formula, space group, case, method, remark, result, measured
Tl3GaAlSb5, Imm2, +1.6% biaxial strain in the (010) plane, BLYP, -, DOS within ~0.2 eV of EF 0.079 states/eV per atom, -
HfCrRuAl, F-43m, spins up-up-down-down, HSE06, -, net magnetic moment μ 0.0 μB/atom, -
Ni5Ag3, Fmmm, "-3.6% uniaxial strain along [100], other dimensions held", r2SCAN, -, average nearest-neighbour interatomic distance 2.522 Å; shortest Ni–neighbor distance in the first coordination shell 2.480 Å; maximum first-shell bond length around nickel 2.882 Å, -
CuAsN2, "C2, monoclinic", -, r2SCAN, -, volumetric mass density 5.970 g/cm³; average nearest-neighbour interatomic distance 1.854 Å; lattice parameter a 6.404 Å; cell parameter along the b axis 8.450 Å; unit cell dimension c 6.854 Å; conventional unit-cell parameter β 92.74 degrees, -
PbHfS3, "R3c, rhombohedral", -, PBEsol, -, V/N 23 Å³/atom, PbHfS3 (Pnma): volume = 23.40 Å³/atom (diffraction)
In3As2Sb, "Immm, orthorhombic", +3% biaxial strain in the (001) plane, HSE06, -, V/N 25 Å³/atom, -
ThZrTiO6, "Cm, monoclinic", -1.6% uniaxial strain along [100], HSE06, doubtful, electron band mass 2.76 m_e, -
LuCuO3, Pbcm, +2.25% shear strain between [010] and [001], HSE06, -, onset energy of strong light absorption (abs. coeff. 10/μm) 2.855 eV; reflectance R at λ = 589 nm 22.23 %; 589 nm refractive index 2.784; extinction coefficient k at 589 nm 0.000; 193 nm refractive index 1.549; extinction coefficient k at 193 nm 0.529, -
CaPbSn2O6, "Pmm2, orthorhombic", at 3 GPa, r2SCAN, -, theoretical lowest direct band-gap energy E_dir 3.364 eV, -
NiCuPTe2, "Cmc21, orthorhombic", -, LDA, -, DOS within ~0.2 eV of EF 0.482 states/eV per atom, -
C10H6As4Te4, "Fmmm, orthorhombic", -, r2SCAN+D3(BJ)-ATM, -, V/N 20 Å³/atom, -
CrAlF6, P4/mmm, spins up-up-down, PBEsol, -, net magnetic moment μ 0.1 μB/atom, -
WAu7, I4/mmm, -, PET-OMat-S (machine-learned potential), -, bulk modulus B0 154 GPa, -
BaRh2P2, "I4/mmm, tetragonal", -, PBEsol, -, ΔEf -1.0 eV atom⁻¹, -
Ca3P2, P63/mmc, -, DSH, -, theoretical lowest direct band-gap energy E_dir 2.785 eV; median photon energy of the optical transitions 5.404 eV, -
Mo2CoGe, "F-43m, cubic", on the lattice of Fe2CoGe, r2SCAN, -, net magnetic moment μ 0.2 μB/atom, -
CoPd2Ni9, "I4/mmm, tetragonal", I4/mmm order with 56% unlike pairs, r2SCAN, -, net magnetic moment μ 0.8 μB/atom, -
La2AsBi, "P4/mmm, tetragonal", -, r2SCAN, -, energy per atom referenced to the R-3m atomic arrangement 51.93 meV/atom, -
wurtzite-stannite Cu2CdGeS4, Pmn21, -1.6% uniaxial strain along [001], HSE06, -, maximum first-shell bond length around sulfur 2.559 Å; strain averaged over the two transverse directions 0.505 %, -
AgCS3, "R-3c, rhombohedral", -, r2SCAN, -, DOS within ~0.2 eV of EF 0.405 states/eV per atom, -
Pd8AgAu, "P2/m, monoclinic", -, SevenNet-0 (machine-learned potential), -, ΔEf 0.0 eV atom⁻¹, -
CrZr2NbN4, I-4m2, spins alternating (110) planes, PBEsol, -, volumetric mass density 7.366 g/cm³; average nearest-neighbour interatomic distance 2.153 Å, -
ScNiC2, "P4/nmm, tetragonal", -, PET-OMat-S (machine-learned potential), -, bulk modulus B0 181 GPa, -
SnPb4S2Te3, I4mm, -, SCAN, doubtful: the gap is so narrow that the bands may be inverted, electron band mass 0.30 m_e, -